TASK run on KIrS2 (R-3m) finished: directional harmonic mean hole mass ⟨1/mh*⟩⁻¹ = 0.902 m_e
PET-OMAD-S (machine-learned potential) run on Ru3Ta2Ti (P4/mmm, #123) finished: E_form = -0.46 eV atom⁻¹
PBEsol run on Zn2AuRu (P4/mmm, #123) finished: ⟨ρλ⟩ (orientational average) = 11.81 10⁻¹⁶ Ω m², ab-plane ρ × λ = 9.781 10⁻¹⁶ Ω m², ρλ product along [001] = 20.22 10⁻¹⁶ Ω m², isotropic Poisson ratio (VRH) = 0.321, aggregate compressional wave velocity VP = 4.707 km s⁻¹, S-wave velocity of the polycrystalline material = 2.417 km s⁻¹
PBEsol run on Rb2Ca2SbBi (P4mm, #99), at the lattice parameters of K2Ca2SbBi finished: low-frequency dielectric constant = 11.2
HSE06 run on Al2Nb2Ti (P4/mbm, #127), at the lattice parameters of TiMo2Al2 finished: mean density of states in a window of roughly ±0.2 eV centred on EF = 0.522 states/eV per atom
PBEsol run on AlNiMo (Imma, #74) finished: E_form = -0.36 eV atom⁻¹
PBEsol run on PdNbTi2 (Fm-3m, #225) (remark: without LO-TO splitting) finished: highest optical phonon frequency at Γ = 237 1/cm
AM05 run on MgCdSSe (P3m1), at 6 GPa finished: CBM effective mass = 0.18 m_e
DD-RSH-CAM run on double perovskite TaLa2NaO6 finished: calculated Eg (direct) = 7.288 eV
r²SCAN run on Al4InN2P3 (R3m, #160) (remark: without LO-TO splitting) finished: highest optical phonon frequency at Γ = 748 1/cm
HSE06 run on SnGaCu (F-43m, #216) (remark: doubtful: it includes the strain energy of another functional's geometry) finished: E_form = -0.01 eV atom⁻¹
PBEsol run on Hf2MnRh (P4/mmm), +1.6% uniaxial strain along [110], other dimensions held (remark: without LO-TO splitting) finished: highest optical phonon frequency at Γ = 235 1/cm
HSEsol run on Al6InSb3As4 (C2/m, #12) finished: volume = 20.5 Å3/atom
HSE06 run on arsenopyrite-type IrN2, -1.2% uniaxial deformation along [010] finished: longest Ir bond length in the first coordination shell = 2.082 angstrom, average transverse strain = 0.155 %
PBEsol run on Ti5Pt3 (Cmmm) finished: volume = 15.4 Å3/atom
PET-OMAD-S (machine-learned potential) run on Ti3Ru (Pm-3n) (remark: doubtful: the cell is unstable against strain in DFT) finished: aggregate compressional wave velocity VP = 4.938 km s⁻¹, S-wave velocity of the polycrystalline material = 1.460 km s⁻¹, Debye characteristic temperature from elastic data = 200.0 K
rVV10 run on Hf3SSeTe4 (P3m1, #156) finished: lattice parameter a = 3.906 angstrom, cell parameter along the c axis = 19.71 angstrom, mass density = 7.376 g/cm³, mean NN distance = 2.794 angstrom
r²SCAN run on AgGaSe2 (P42/m), on the lattice of AuGaSe2 (remark: doubtful: two programs disagree under PBEsol) finished: average of the 2 shortest interatomic distances from the Ag site = 2.487 angstrom
HSE06 run on Zr4N2SbS (P-6m2, #187) finished: mean density of states in a window of roughly ±0.2 eV centred on EF = 0.274 states/eV per atom
r²SCAN run on Al2Ru (I4/mmm, #139), -1.5% uniaxial deformation along [110] finished: volume = 13.6 Å3/atom
PBEsol run on In2Zr3Lu (P-3m1, #164) finished: mean density of states in a window of roughly ±0.2 eV centred on EF = 0.996 states/eV per atom, arithmetic mean of the Voigt and Reuss shear moduli = 45.86 GPa, VRH Young's modulus = 118.3 GPa, elastic stiffness c11 = 167.3 GPa, elastic stiffness c12 = 90.10 GPa, elastic stiffness c13 = 41.43 GPa
BEEF-vdW run on CdCa2Te2S (Immm, #71) finished: volume = 29.5 Å3/atom
PET-MAD-S 1.6 (machine-learned potential) run on Al5AsSb4 (Imm2) finished: bulk elastic modulus = 53 GPa
r²SCAN run on MoN2 (P-6m2, #187) finished: softest optical mode frequency at q = 0 (negative if unstable) = 572.1 1/cm, directionally averaged lattice thermal conductivity κL at 300 K = 152.8 W/m·K, 300 K lattice thermal conductivity (LTC) transverse to the c axis = 143.0 W/m·K, isotropic average of the lattice thermal conductivity tensor at 300 K in the absence of isotopic disorder = 208.7 W/m·K
PET-OMat-S (machine-learned potential) run on Ag8TiZrSc2 (I4/mmm, #139) finished: S-wave velocity of the polycrystalline material = 2.033 km s⁻¹, Debye characteristic temperature from elastic data = 256.5 K
PBEsol run on PtMo3Ta4 (Pmmm, #47) finished: volume = 16.3 Å3/atom
PET-OMAD-S (machine-learned potential) run on WHfSi2C4 (P3m1, #156) finished: volume = 12.2 Å3/atom
SCAN+rVV10 run on SiO2 (P6322, #182), +2.4% uniaxial deformation along [0001] finished: volume = 15.5 Å3/atom; vs measured: unstrained SiO2 (P3221): volume = 12.54 Å³/atom (diffraction)
PBEsol run on Ru2LaAs2 (I4/mmm, #139) finished: mean density of states in a window of roughly ±0.2 eV centred on EF = 0.512 states/eV per atom, orientationally averaged unscreened plasma frequency = 3.865 eV, basal-plane Drude plasma energy ħω_p = 2.870 eV, c-axis unscreened plasma energy = 5.324 eV, ⟨ρλ⟩ (orientational average) = 16.20 10⁻¹⁶ Ω m², ab-plane ρ × λ = 25.64 10⁻¹⁶ Ω m²
PBEsol+D3(BJ) run on Au3La3SbP2H3 (R3, #146) (remark: doubtful: the gap is so narrow that the bands may be inverted) finished: CBM effective mass = 0.15 m_e
PBEsol run on NbNaLi2Se4 (I-42m, #121) finished: mass density = 4.034 g/cm³, mean NN distance = 2.554 angstrom, lattice parameter a = 6.656 angstrom, average of the 14 shortest interatomic distances from the Li site = 3.374 angstrom
HSE06 run on Cd3ZnS3Te (P3m1), +1.5% biaxial strain in the (0001) plane finished: calculated Eg (direct) = 0.724 eV